First-principles data

When intermetallic Sc₃WFe₈ [R3m] is calculated with r2SCAN, the computed band gap is 0.00 eV.

We ran r2SCAN on KIO₃ [R3] and found that its V/N is 17.8 Å³/atom. As measured, KIO3 (P1) has a volume of 17.78 Å³/atom (diffraction).

We ran r2SCAN on Mg₂Rh₆N (magnesium rhodium nitride) [Fm3̄m] and found that its Drude plasma energy ħΩ_p is 4.70 eV, its root-mean-square Fermi velocity is 4.08 ×10⁵ m/s and its λ × ρ0 is 9.50 ×10⁻¹⁶ Ω m².

When TbS₂ (terbium sulfide) [P4/nmm] is calculated with r2SCAN, the mean Tb Bader volume is 15.1 Å³ and the mean S Bader volume is 22.3 Å³.

We ran r2SCAN on BaNd₂Ti₃O₁₀ (barium neodymium titanium oxide) [Cmcm] and found that its C11 is 288 GPa, its C12 is 108 GPa, its C13 is 94.9 GPa, its C22 is 160 GPa, its C23 is 95.5 GPa and its C33 is 306 GPa.

We ran r2SCAN on MnPd6As [P4/mmm] and found that its magnetic moment at the Mn site is 4.23 Bohr magnetons.

When La₂AmO₅ (lanthanum americium oxide) [C2/c] is calculated with r2SCAN shifted to the HSE06 gap, the refractive index (589 nm, 36° from c) is 2.07, the nb(589 nm) is 2.10 and the n(589 nm) at 16° from the a axis is 2.14.

When C2H6N2O2 [P21/c] is calculated with r2SCAN+rVV10, the CBM effective mass is 2.60 m0.

When intermetallic Yb₃Rh₃Ga₈ [Immm] is calculated with r2SCAN, the CIELAB lightness L* is 77, the redness (a*) is 2, the color parameter b* is 3 and the colour coordinate C* (CIELAB) is 3.

When TlYMgCl6 [P-31c] is calculated with r2SCAN+rVV10, the energy separation between the two highest valence bands is 0.48 eV.

When BaSrNH [R3m] is calculated with r2SCAN shifted to the HSE06 gap, the ordinary-ray index of refraction at a wavelength of 589 nm is 2.56 and the refractive index along the c axis at 589 nm is 2.54.

We ran HSE06 on BaAcO₂Br [I4mm] and found that its computed band gap is 4.23 eV.

When La₂Pt₄InGe₃ (lanthanum platinum indium germanide) [P4̄m2] is calculated with r2SCAN, the mean La Bader volume is 21.3 Å³, the mean Pt Bader volume is 23.5 Å³, the mean In Bader volume is 17.5 Å³ and the mean Ge Bader volume is 16.1 Å³.

When NaBa₂LaF₈ (sodium barium lanthanum fluoride) [I4̄m2] is calculated with r2SCAN, the energy separation between the two highest valence bands is 0.00 eV.

When C₄H₁₁ClSi [Pna2₁] is calculated with r2SCAN+rVV10, the convex hull distance ΔE_hull is 101 meV per atom, the cohesive energy is 3.93 eV/atom and the density is 1.18 g cm⁻³.

We ran r2SCAN on ordered MgIn₀.₈Al₀.₂ [P4/mmm] and found that its CIELAB lightness L* is 91, its redness (a*) is -4, its color parameter b* is -5 and its colour coordinate C* (CIELAB) is 7.

When SmPd₂As₂ (samarium palladium arsenide) [I4/mmm] is calculated with r2SCAN, the CIELAB lightness L* is 74, the redness (a*) is 2, the color parameter b* is 3 and the colour coordinate C* (CIELAB) is 3.

When intermetallic Mg₅Pt₂Ag [Pbam] is calculated with r2SCAN, the imaginary part of the interband dielectric function at 0.5 eV is 146, the imaginary part of the interband dielectric function at 0.75 eV is 84, the imaginary part of the interband dielectric function at 1 eV is 54, the imaginary part of the interband dielectric function at 1.25 eV is 30, the imaginary part of the interband dielectric function at 1.5 eV is 19 and the imaginary part of the interband dielectric function at 2 eV is 8.2.

We ran r2SCAN on the 193Ir Mössbauer spectrum of HfZrCo2Ir2Zn2 [P-4m2] and found that its Ir isomer shift relative to Ir metal is 0.92 mm/s.

When intermetallic Pd₂Cu₄Au₃ [C2/m] is calculated with r2SCAN, the modulus of rigidity (G) is 35.2 GPa, the elastic modulus (E) is 98.5 GPa, the Poisson coefficient is 0.40, the density is 13.6 g cm⁻³, the bulk modulus (K) is 164 GPa and the universal anisotropy factor AU is 3.5.

When LaMg₂N₂ (lanthanum magnesium nitride) [P3̄m1] is calculated with r2SCAN, the La 5d PDOS at EF (states/eV/La atom) is 0.90, the La 4f PDOS at EF (states/eV/La atom) is 0.14 and the N 2p PDOS at EF (states/eV/N atom) is 0.084.

We ran r2SCAN on intermetallic TaNb₂Mo [P4/mmm] and found that its CIELAB lightness L* is 80, its redness (a*) is 1, its color parameter b* is 0.00 and its colour coordinate C* (CIELAB) is 1.

We ran r2SCAN on intermetallic NbRuSn [P6̄2m] and found that its ρ × λ (worst axis) is 44.8 ×10⁻¹⁶ Ω m².

We ran r2SCAN+rVV10 on Rb₂Pa₂Te₅ (rubidium protactinium telluride) [Cmce] and found that its V/N is 35.5 Å³/atom.